| Compound | Symmetry | Case | Functional | Remark | Result | measured |
|---|---|---|---|---|---|---|
| Ca3Al2Si3O12 garnet | - | - | an estimate of Ce³⁺'s light (PBEsol ΔSCF and a learned potential's force constants, scaled to measurement) | - | predicted energy of the 5d–4f luminescence of Ce³⁺ 2.46 eV | - |
| VNiRh | Imm2 | - | r2SCAN meta-GGA | - | enthalpy of formation -0.28 eV/atom | - |
| MgScTa2N4 (10-11) | P-3m1, No. 164 | - | r2SCAN meta-GGA | - | surface formation energy 2.27 J/m2 | - |
| AgAlSeS | Pna21, No. 33 | - | HSE06 hybrid DFT | - | calculated band gap 2.89 eV | - |
| Li10Mg3Zn7N10 | P-4m2, No. 115 | N-site vacancy | a hydrogen-like model (on r²SCAN's band mass) | a hydrogen-like estimate | donor level below the CBM (HSE06) 0.02 eV | - |
| Mg3CdS4 | Pm-3m, No. 221 | - | r2SCAN meta-GGA | - | magnetization M 0.00 Bohr magnetons per atom | - |
| GeSeS | P21/c, No. 14 | - | r²SCAN+D4 | - | density ρ 3.89 g/cm^3; formation energy ΔE_cp relative to the most competing phases 6 meV atom⁻¹ | GeSeS (α): density = 4 g/cm³ |
| Sr3LaAsSe3 | I-43m | - | r²SCAN+rVV10 | - | magnetization M 0.00 Bohr magnetons per atom | - |